1. NbCu₂Al (No. 194): r2SCAN density ρ 7.229 g cm⁻³, average nearest-neighbor distance ⟨d_NN⟩ 2.517 angstrom, a 4.086 angstrom, lattice parameter c 7.846 angstrom, Nb-site bond length averaged over the 8 nearest neighbours 2.669 angstrom
2. In₄TeSeS₂ (No. 1): HSE06+D3 density ρ 4.980 g cm⁻³, average nearest-neighbor distance ⟨d_NN⟩ 2.586 angstrom, a 8.024 angstrom, unit cell dimension b 8.029 angstrom, lattice parameter c 9.119 angstrom
3. Cu₂CdSnTe₄ (No. 39): r2SCAN density ρ 5.926 g cm⁻³, average nearest-neighbor distance ⟨d_NN⟩ 2.621 angstrom, a 8.877 angstrom, unit cell dimension b 8.857 angstrom, lattice parameter c 12.38 angstrom; vs experiment: Cu2CdSnTe4 (monoclinic): density 6.14 g/cm³
4. FeRhO4 (Imm2): PBEsol density ρ 6.534 g cm⁻³, average nearest-neighbor distance ⟨d_NN⟩ 1.861 angstrom, a 6.189 angstrom, unit cell dimension b 6.189 angstrom, lattice parameter c 5.911 angstrom, Rh-site bond length averaged over the 6 nearest neighbours 1.938 angstrom
5. CdSnF₆ (No. 148): PBEsol (remark: doubtful) density ρ 4.714 g cm⁻³, average nearest-neighbor distance ⟨d_NN⟩ 2.009 angstrom, a 5.349 angstrom, lattice parameter c 14.72 angstrom, Sn-site bond length averaged over the 6 nearest neighbours 1.979 angstrom; vs experiment: a = 5.37, c = 14.47 Å (diffraction)
6. FePt₆Ag (No. 123): PBEsol density ρ 18.73 g cm⁻³, average nearest-neighbor distance ⟨d_NN⟩ 2.712 angstrom, a 3.900 angstrom, lattice parameter c 7.774 angstrom, Ag-site bond length averaged over the 12 nearest neighbours 2.793 angstrom
7. cubic CsPbF₃ (No. 221): r2SCAN density ρ 5.844 g cm⁻³, average nearest-neighbor distance ⟨d_NN⟩ 2.616 angstrom, a 4.832 angstrom, F-site bond length averaged over the 2 nearest neighbours 2.416 angstrom; vs experiment: density 6 g/cm³, a = 4.775 Å (diffraction)
8. Ti₄PbC₃ (No. 194): r2SCAN density ρ 7.043 g cm⁻³, average nearest-neighbor distance ⟨d_NN⟩ 2.233 angstrom, a 3.150 angstrom, lattice parameter c 23.85 angstrom, Pb-site bond length averaged over the 12 nearest neighbours 3.089 angstrom
9. ScFeGe (No. 139), alternating spin-up and spin-down (100) planes: PBEsol density ρ 6.105 g cm⁻³, average nearest-neighbor distance ⟨d_NN⟩ 2.510 angstrom
10. Y3Tl (Pm-3m): PBEsol density ρ 7.147 g cm⁻³, average nearest-neighbor distance ⟨d_NN⟩ 3.382 angstrom, a 4.784 angstrom, Y-site bond length averaged over the 12 nearest neighbours 3.382 angstrom
11. As2OS2 (C2/m): HSE06+D3 density ρ 3.983 g cm⁻³, average nearest-neighbor distance ⟨d_NN⟩ 2.073 angstrom, a 10.59 angstrom, unit cell dimension b 3.841 angstrom, lattice parameter c 9.656 angstrom, conventional unit cell angle β 102.3 deg
12. Sn₂Cd₂S₃Se (No. 25): HSE06 density ρ 4.332 g cm⁻³, average nearest-neighbor distance ⟨d_NN⟩ 2.645 angstrom, a 4.303 angstrom, unit cell dimension b 8.906 angstrom, lattice parameter c 6.375 angstrom, Sn-site bond length averaged over the 4 nearest neighbours 2.820 angstrom
13. Hf₂ZrMoN₂ (No. 38): r2SCAN density ρ 10.82 g cm⁻³, average nearest-neighbor distance ⟨d_NN⟩ 2.145 angstrom, a 3.235 angstrom, unit cell dimension b 7.466 angstrom, lattice parameter c 7.273 angstrom, Zr-site bond length averaged over the 3 nearest neighbours 2.227 angstrom
14. O (Pnnm): r2SCAN+D3(BJ) density ρ 2.214 g cm⁻³, average nearest-neighbor distance ⟨d_NN⟩ 1.428 angstrom, a 3.822 angstrom, unit cell dimension b 6.860 angstrom, lattice parameter c 10.98 angstrom, O-site bond length averaged over the 2 nearest neighbours 1.428 angstrom; vs experiment: O2 (solid): density 1.36 g/cm³
15. SnPSe (No. 71): PBEsol density ρ 5.247 g cm⁻³, average nearest-neighbor distance ⟨d_NN⟩ 2.473 angstrom, a 3.983 angstrom, unit cell dimension b 5.464 angstrom, lattice parameter c 13.30 angstrom, Sn-site bond length averaged over the 9 nearest neighbours 3.122 angstrom
16. Mo₄Cr₃WMn₄Si₄ (No. 215): PBEsol density ρ 8.864 g cm⁻³, average nearest-neighbor distance ⟨d_NN⟩ 2.495 angstrom, a 5.826 angstrom, Si-site bond length averaged over the 14 nearest neighbours 2.690 angstrom